LDA+SOC predicts that Cd1 Hg4 Se1 Te4 [R3m] (remark: doubtful: it includes the strain energy of another functional's geometry) has a heat of formation of -0.19 eV/atom.
PET-OMAD-S (machine-learned potential) predicts that O2 Si1 [P4₁2₁2] (P = 6 GPa) has a relative enthalpy ΔH vs. the I4/mmm polymorph of -180.3 meV/atom.
DFT-PBE predicts that HfNbGe2O8 [P-4m2] (at 4.5 GPa) has a lattice parameter a of 3.466 angstrom, a unit-cell parameter c of 10.59 angstrom, a crystal density of 7.111 g/cm³, an average distance from each atom to its closest neighbor of 1.948 angstrom, a minimum first-shell distance around Hf of 1.990 angstrom and a maximum first-shell Hf–neighbour separation r_max of 1.990 angstrom.
DFT-PBE predicts that a sheet of Li3Ga2FeS6 (remark: not the ground state; doubtful: it includes the strain energy of another functional's geometry) has a heat of formation of -0.73 eV/atom.
PET-OMat-S (machine-learned potential) predicts that titanium niobium vanadium oxide (Ti₂NbVO₈) [Pmmm] has a lowest optical-branch frequency at the BZ center (negative for an imaginary mode) of -238.0 1/cm.
r²SCAN+rVV10 gives goethite (HFeO₂) a magnetization M of 0.00 μB per atom.
GW (G0W0 from PBE) gives TiSnSe4 [I-4m2] (remark: doubtful: the step to a band edge, which was taken from another method's bands, may not hold here) a computed energy band gap of 0.65 eV.
DFT-PBEsol predicts that Ni4TiGeO8 [F-43m] (remark: not the ground state) has a volume of 10.0 Å³ per atom.
DFT-r2SCAN gives Fe₄Pt intermetallic [I4/mmm] a magnetization M of 2.40 μB per atom.
DFT-PBEsol predicts that In2Ga3AlAs6 [P3m1] has a volume of 24.6 Å³ per atom.
DFT-PBEsol gives O1 S3 Zn4 [Cm] (biaxial ε∥ = -2.4%, (010) plane) a hole effective mass (harmonic mean over directions) of 0.373 mₑ, an E(ε) − E(0) of 8.589 meV/atom and an average in-plane stress (tensile positive) of -3.206 GPa.
LAK gives lithium indium telluride (LiInTe₂) [P3m1] (biaxial ε∥ = +2.25%, (0001) plane) a volume of 35.9 Å³ per atom.
DFT-PBE predicts that Cd4 Se4 Te1 Zn1 [R3m] (-1% axial strain in the [0001] direction) has an average strain perpendicular to the loading direction of 0.303 %.
DFT-PBEsol predicts that SiGe [P3m1] (+1.2% biaxial strain in the (0001) plane) has a lowest optical-branch frequency at the BZ center (negative for an imaginary mode) of 63.48 1/cm.
DFT-PBEsol predicts that PdSe [P63/mmc] has a volume of 17.8 Å³ per atom. Measurements on PdSe (P42/mbc) find a volume of 19.50 Å³/atom (153 K, diffraction).
vdW-DF-C09 gives Li₂AgBi intermetallic [P4/mmm] (P4/mmm configuration, 33% heteroatomic pairs) (remark: doubtful) a DOS near EF (about ±0.4 eV) of 0.231 states/eV per atom.